DFT results

Te<sub>2</sub>SeO<sub>9</sub> [P-3m1], at 12 GPa by PET-OMat-S (machine-learned potential) => mean atomic volume 12.4 Å³/atom
PZT 50/50 [I4/m] by DFT (PBEsol) => mean atomic volume 12.9 Å³/atom
Sr<sub>2</sub>BiNbO<sub>6</sub> [Pmm2] by DFT (PBEsol) => mean atomic volume 16.6 Å³/atom
B1 indium nitride, -1.6% uniaxial strain along [001] by MACE-MPA-0 (machine-learned potential) => mean atomic volume 12.9 Å³/atom [experiment: unstrained InN (P63mc): volume = 15.39 Å³/atom (diffraction)]
LAO [Imma], at 9 GPa by DFT-LDA => mean atomic volume 10.1 Å³/atom [experiment: LaAlO3 (Pm-3m) at ambient pressure: volume = 11.11 Å³/atom (diffraction)]
ZrTi<sub>2</sub>TaVN<sub>5</sub> [Imm2], -3% uniaxial strain along [001] by DFT (PBE) => mean atomic volume 10.1 Å³/atom
MgZnRh<sub>4</sub>O<sub>8</sub> [F-43m] by MACE-MPA-0 (machine-learned potential) => mean atomic volume 11.6 Å³/atom
Sn<sub>3</sub>GeSi<sub>2</sub>N<sub>8</sub> [Pm], +0.75% biaxial strain in the (100) plane by DFT (PBEsol) => mean atomic volume 13.5 Å³/atom
Ta3Te2 [Aem2] by MACE-MPA-0 (machine-learned potential) => mean atomic volume 26.9 Å³/atom
In<sub>4</sub>GaP<sub>5</sub> [Imm2] by DFT (r2SCAN) => mean atomic volume 24.6 Å³/atom
Al<sub>6</sub>Ga<sub>2</sub>P<sub>7</sub>N [Cm] by DFT (PBE) => mean atomic volume 19.3 Å³/atom
BaCa2Ti3O9 [Cmmm], +1% biaxial strain in the (100) plane by DFT (PBEsol) => mean atomic volume 12.0 Å³/atom